Simulation summary

[DFT-PBE] A15 Nb3Pb in Pm-3n: V/N = 19.4 Å³ per atom; vs measured: volume 18.96 Å³/atom (diffraction)
[DD-r2SCANH] CaO2 in C2/c: excess of the smallest direct bandgap over the fundamental bandgap at the DD-r2SCANH level = 0.69 eV
[DFT-r2SCAN] Sr2V2O7 in C2/m: V/N = 16.4 Å³ per atom; vs measured: Sr2V2O7 (P41): volume 14.50 Å³/atom (diffraction)
[DFT-r2SCAN] Ti6SiSb in Pm-3: heat of formation = -0.43 eV per atom